Simulation summary

Calculations on Al2Pt2Rh (space group P-3m1) with SevenNet-l3i5 (machine-learned potential) yield a cell volume per atom of 16 Å³ per atom. With HSE06, we obtain for Pd2SrP2 (space group P4/mmm) a cell volume per atom of 18 Å³ per atom. In experiments on Pd2SrP2 (I4/mmm), the volume is 17.48 Å³/atom (diffraction).